When GaVS4 in Cmmm (at 3 GPa) is calculated with PBEsol, the theoretical band gap is 0.00 eV. We ran PBE on MnHgSSe in P3m1 (on the lattice of HgZnSSe) and found that its theoretical band gap is 0.00 eV. We ran BLYP on thorium titanate in C2/c and found that its theoretical band gap is 3.23 eV. Experimentally, SiO2 (phase not stated) has a band gap of 9.0 eV (indirect). When silicon dioxide in Pna21 is calculated with PBEsol, the theoretical band gap is 5.67 eV. Measurements on MoSe1.5Te0.5 (alloy, P63/mmc) find an optical gap of 1.42 eV (1 layer, photoluminescence peak). When ordered MoSe1.5Te0.5 in P3m1 (-1% biaxial strain in the (0001) plane) is calculated with PBE0, the theoretical band gap is 1.77 eV. When Ni2BaPAs in P4mm (+1.6% uniaxial strain along [110]) is calculated with PBE, the theoretical band gap is 0.00 eV. As measured, Ga3AlN4 (alloy, P63mc) has a band gap of 3.95 eV (film, 106 nm, 300 K, spectroscopic ellipsometry). We ran PBE+D3(BJ) on Ga3AlN4 in Pm (Pm order with 33% unlike pairs) and found that its theoretical band gap is 2.25 eV. We ran PBE on BiAuSe2 in P3m1 (at 8 GPa) and found that its theoretical band gap is 0.00 eV.